Calculated properties

formula & symmetry & system & theory & remark & result & observed \\
\hline
Ba2ZrS4 & I4/mmm & - & r²SCANh & - & cell length a 4.977 Å; c lattice constant 15.796 Å & a = 4.854, c = 15.911 Å (single crystal, 100 K, single-crystal X-ray diffraction) \\
FeGe(OH)$_6$ & P1, No. 1 & - & r²SCAN+rVV10 & - & formation energy -1.30 eV/atom & - \\
TbMnO$_3$ & Pnma, No. 62 & - & revPBE & - & formation energy -2.50 eV/atom & - \\
LuN & Fm$\bar{3}$m, No. 225 & geometry: r2SCAN & PBEsol-1/2 & - & theoretical E$_g$^dir 2.49 eV & smallest direct gap 1.55 eV (optical absorption edge) \\
pyrochlore Y2Ti2O7 & Fd-3m & - & PBE & - & cell length a 10.157 Å & a = 10.09 Å (pyrochlore, X-ray diffraction) \\
NaBaP$_3$O$_9$ & P2$_1$2$_1$2$_1$, No. 19 & - & B3LYP & - & cell length a 5.913 Å; unit-cell edge length b 11.260 Å; c lattice constant 12.460 Å & a = 5.785, b = 11.055, c = 12.278 Å (diffraction, on the paper's own axes) \\
L21 Mn$_2$VGa & - & - & LAK & - & net spin moment 1.19 μB/atom & saturation moment per atom 0.415 μB (L2_1) \\
ZrIrSn & P$\bar{6}$2c, No. 190 & - & vdW-DF2 & - & formation energy -0.59 eV/atom & - \\
Cs$_2$SO$_4$ & Pnma, No. 62 & - & PBEsol, harmonic, on the crystal relaxed again in that & without LO-TO splitting & top zone-centre optical mode 1111 cm⁻¹ & - \\
double perovskite Ca$_2$AlTaO$_6$ & - & - & r²SCANh & - & theoretical bandgap 5.67 eV & - \\
CoBr2 & P-3m1 & - & PBE & - & spin moment per Co atom 2.43 μB & ordered moment 2.8 μB (for Co, neutron diffraction) \\
BaAg$_2$SnS$_4$ & I222, No. 23 & - & r²SCAN+D3 & - & cell length a 6.851 Å; unit-cell edge length b 7.137 Å; c lattice constant 8.087 Å & a = 6.885, b = 7.122, c = 8.136 Å (single crystal, single-crystal X-ray diffraction, on the paper's own axes) \\
Ag$_7$PbP$_3$S$_{12}$ & P2$_1$/c, No. 14 & geometry: r2SCAN & CAM-B3LYP & - & theoretical E$_g$^dir 5.42 eV & - \\
Heusler Mn$_2$VAl & - & - & PBE+D3 & - & V/N 11.9 A^3/atom & - \\
trigonal CsNO$_3$ & - & - & optB86b-vdW & - & theoretical E$_g$^dir 3.39 eV & - \\
CeTe$_3$ & Cmcm, No. 63 & - & rVV10 & in its own antiferromagnetic order & net spin moment 0.00 μB/atom & - \\
inverse spinel NiFe$_2$O$_4$ & Imma, No. 74 & - & PBEsol+U, on the crystal relaxed again in that & the highest of several in any direction & zone-center LO phonon frequency 680 cm⁻¹ & - \\
La3LuSe6 & Pnnm & - & r²SCAN+D3 & - & V/N 26.9 A^3/atom & volume 26.68 Å³/atom (193 K, diffraction) \\
hcp Co & - & - & BLYP & - & isotropic shear modulus 85.9 GPa; tensile modulus (isotropic) 224 GPa; effective isotropic Poisson ratio 0.301; C$_{11}$ 307 GPa; C$_{12}$ 149 GPa; C$_{13}$ 108 GPa & shear modulus 77 GPa (polycrystal, 298 K), Young's modulus 211 GPa (modulus in tension), Poisson's ratio 0.31 (hexagonal), C11 307 GPa (hcp, 298 K), C12 165 GPa (single crystal, 298 K), C13 103 GPa (hexagonal, single crystal, 298 K, adiabatic) \\
PbB4O7 & Pmn21 & - & MS2 & - & V/N 8.5 A^3/atom & volume 8.58 Å³/atom (293 K, diffraction) \\
Ge & - & at the r2SCAN+rVV10 geometry & r2SCAN & of the electrons alone, at long wavelengths & index of refraction (n) 4.12; n$_{max}$ − n$_{min}$ 0.000 & refractive index 4 (diamond, 300 K) \\
orthorhombic FeTe$_2$ & - & - & optB88-vdW & - & formation energy -0.17 eV/atom & formation enthalpy -17.3 kcal/mol (ε, 298 K) \\
chalcopyrite AgAlSe$_2$ & I$\bar{4}$2d, No. 122 & - & r2SCAN & - & theoretical bandgap 1.79 eV & band gap 2.55 eV \\
ThMn12-type TiBe$_{12}$ & - & - & revPBE & - & V/N 8.8 A^3/atom & - \\
Mn$_4$Nb$_2$O$_9$ & P$\bar{3}$c1, No. 165 & - & HSE06+D3 & D3 may have made this false & theoretical E$_g$^dir 3.54 eV & - \\
Sm$_2$O$_3$ & C2/m, No. 12 & geometry: r2SCAN & G₀W₀@r²SCAN & 4f levels left out & theoretical bandgap 5.88 eV & Sm2O3 (B-form, C2/m): optical gap 5.04 eV (film, 298 K, UV absorption edge) \\
α-NiS & P63/mmc & - & revTPSS & - & formation energy -0.24 eV/atom & formation enthalpy -92.8 kJ/mol, or -0.481 eV/atom (NiAs type, 298 K) \\
B1 LaS & - & - & BEEF-vdW & - & V/N 25.8 A^3/atom & volume 25.08 Å³/atom (diffraction) \\
D022 NbAl$_3$ & - & - & PBE & - & V/N 16.0 A^3/atom & - \\
hübnerite (manganese(II) tungstate) & - & - & PBE+U & - & static k value 17.2 & static permittivity 16.5 (298 K, eps33 component, 5-500 kHz) \\
cubic perovskite BaZrO$_3$ & - & - & LDA & the highest polar mode's & transverse optical phonon frequency at the Γ point 526 cm⁻¹ & - \\
calcite-type FeBO$_3$ & R$\bar{3}$c, No. 167 & - & r2SCAN & - & V/N 8.9 A^3/atom & volume 8.95 Å³/atom (diffraction) \\